DFT results

Experimentally, BaF2 (Fm-3m) has a volume of 19.86 Å³/atom (diffraction). According to PBEsol, frankdicksonite (barium difluoride) (initial space group C2/m) has an average volume per atom of 19 A^3/atom.
According to PBEsol, Zr2TiAuN [P4/mmm] (on the lattice of Zr2VAuN) has a mean nearest-neighbour distance of 2.258 Å and an average distance from the Ti site to its 2 nearest neighbors of 1.932 Å.
According to PET-OMAD-S (machine-learned potential), Ba₂Sb [No. 225] has an average volume per atom of 45 A^3/atom.
According to PBEsol, Zr3C2 [R3m] has an average volume per atom of 15 A^3/atom.